DFT results

When EuCu2Sn2 (space group C2/m) (same cell size and shape as CaCu2Sn2) is calculated with r2SCAN+SOC, the maximum local spin moment is 6.448 Bohr magnetons and the maximum absolute local orbital moment is 0.377 Bohr magnetons.

When Mg3Pb2HgS6 (space group P3m1) is calculated with DFT (r2SCAN), the computed direct band gap is 1.726 eV.

We ran DFT (PBEsol) on theta-Al2O3 and found that its static dielectric constant is 9. Experiment gives Al2O3 (R-3c) a static permittivity of 9.7 (96% alumina ceramic).

When MnFeAl2 (space group P4/mmm) ((100)-plane biaxial strain: +2%) is calculated with LDA (VWN), the N(E) within ~0.2 eV of E_F is 0.908 states/eV per atom, the average electron speed at the Fermi level is 2.513 10⁵ m/s, the spin polarization near E_F is -43.67 % and the maximum local spin moment is 2.159 Bohr magnetons.

When Hf4ZrS6Se4 (space group P3m1) is calculated with BEEF-vdW, the average volume per atom is 26 Å³/atom.

We ran PET-OMat-S (machine-learned potential) on ZrTaRu (space group I4mm) (remark: without LO-TO splitting) and found that its highest phonon wavenumber at q = 0 (without LO–TO splitting) is 216 cm^-1.

When GaAl2P3 (space group Imm2) (+3% (001) biaxial strain, out-of-plane dimension fixed) is calculated with hybrid DFT (HSE06), the computed direct band gap is 2.716 eV.

When TaNbGe2Si2 (space group C2/m) is calculated with LDA (VWN), the N(E) within ~0.2 eV of E_F is 0.295 states/eV per atom.

We ran r2SCAN+D3(BJ)-ATM on chalcopyrite MgSiAs2 (space group I-42d) and found that its average volume per atom is 23 Å³/atom.

We ran r2SCAN+rVV10 on MnVSe4 (space group P2/m) and found that its N(E) within ~0.4 eV of E_F is 0.389 states/eV per atom, its spin polarization near E_F is 68.35 %, its maximum zone-centre vibrational frequency of the computational cell is 287.1 cm^-1, its maximum local spin moment is 3.379 Bohr magnetons and its mixing energy relative to MnSe2 and VSe2 in the P-3m1 structure is 2.386 meV/atom.

When pyrite-type PtAs2 is calculated with DFT (PBEsol), the average volume per atom is 18 Å³/atom. When it is measured, the volume is 17.70 Å³/atom (diffraction).

When RbNaZn2Bi2 (space group P-3m1) is calculated with PBEsol+D3 (remark: doubtful: it relaxed to a cell whose proportions differ from the given one's by over 8%), the average volume per atom is 28 Å³/atom.

When defect stannite ZnGa2Se4 (space group I-42m) is calculated with DFT (r2SCAN), the E_f is -0.8 eV per atom.

When Ga3Al2As4Sb (space group R3m) is calculated with DFT (r2SCAN) (remark: without LO-TO splitting), the highest phonon wavenumber at q = 0 (without LO–TO splitting) is 372 cm^-1.

We ran DFT (r2SCAN) on Sr3FeNb2O9 (space group P-3m1) and found that its computed E_gap is 0.0 eV.

When Rb2InBiBr6 (space group R3) is calculated with hybrid DFT (HSE06), the average volume per atom is 41 Å³/atom.

We ran DFT (PBEsol) on NaTaO2 (space group P63/mmc) and found that its electron effective mass m* is 2.93 m0.

When SrCa3Au2Sb2 (space group P-4m2) is calculated with SOGGA, the bulk modulus B_0 is 49 GPa.

We ran DFT (r2SCAN) on Ru3ZnAl4 (space group Pmmm) and found that its E_f is -0.6 eV per atom.

We ran PET-OMAD-S (machine-learned potential) on ScZnPO (space group P4/nmm) and found that its minimum optical phonon frequency ω_min at the Γ point (imaginary modes negative) is 35.55 cm^-1.

When Co2Al2SiGe (space group Imma) is calculated with MACE-MPA-0 (machine-learned potential), the minimum optical phonon frequency ω_min at the Γ point (imaginary modes negative) is 130.8 cm^-1.

When SrCaTe2 (space group R-3m) is calculated with DFT (LDA) (remark: doubtful: it includes the strain energy of another functional's geometry), the E_f is -1.7 eV per atom.

We ran DFT (r2SCAN) on BaAg2HfSeS3 (space group P1) and found that its hole conductivity effective mass (directional harmonic mean) is 0.428 m0, its G_VRH is 12.60 GPa, its Young's modulus (Voigt–Reuss–Hill average) is 33.83 GPa, its maximum zone-centre vibrational frequency of the computational cell is 359.5 cm^-1, its mixing energy relative to BaAg2HfSe4 and BaAg2HfS4 in the I222 structure is 2.199 meV/atom and its VRH Poisson's ratio is 0.343.

When Si5C2Ge3 (space group R3m) (at a pressure of 2 GPa) is calculated with DFT (LDA), the N(E) within ~0.2 eV of E_F is 0.149 states/eV per atom.